orthorhombic carbon dioxide (CO2) (Pnma) (at 1 GPa) was studied in r2SCAN+D3(BJ), where its mean atomic volume equals 12.9 Å^3/atom. In experiments on CO2 (Pa-3) at ambient pressure, the volume is 14.82 Å³/atom (150 K, diffraction).
Within MACE-MPA-0+D3(BJ) (machine-learned potential), rhombohedral In2 Sb2 Se3 Te3 (R3m) is found to have a lowest optical phonon frequency at Γ (imaginary shown as negative) of 20.27 cm^-1.
Within PBEsol, AgCdAlTe3 (Cm) (+1.6% biaxial strain in the (001) plane, other dimensions held) is found to have an energy difference ΔE with respect to the unstrained lattice of 4.720 meV atom⁻¹ and a mean in-plane stress (negative in compression) of 1.528 GPa.
Within PBEsol, monoclinic Sn1 Te4 Y4 (C2/m) (-1.5% biaxial strain in the (100) plane) is found to have a mean atomic volume of 30.6 Å^3/atom.
Within r2SCAN, orthorhombic Rh2 Ta1 (Immm) is found to have an electronic DOS in a window of about ±0.2 eV centered on the Fermi energy of 0.990 states/eV per atom, a mean Fermi speed of 3.280 10⁵ m/s, a modulus of rigidity (Hill average) of 72.96 GPa, an E_Hill of 199.1 GPa, a VRH Poisson's ratio of 0.365 and a longitudinal wave speed cL in a polycrystal of 4.912 km s⁻¹.
cubic In6 Zr1 (Fm-3m) was studied in PBEsol, where its enthalpy of formation equals -0.12 eV atom⁻¹.
Within r2SCAN, tetragonal Pt2 Y1 Zr1 (P4/mmm) is found to have a density ρ of 11.75 g cm⁻³, a nearest-neighbor distance averaged over all atoms of 2.902 angstrom, an a-axis lattice constant of 3.376 angstrom, a c lattice constant of 7.068 angstrom and an average of the 8 shortest interatomic distances from the Zr site of 2.828 angstrom.
rhombohedral Ba1 Ca1 O12 Sr2 Ti2 Zr2 (R3m) was studied in r2SCAN+rVV10 (remark: doubtful: it includes the strain energy of another functional's geometry), where its enthalpy of formation equals -3.58 eV atom⁻¹.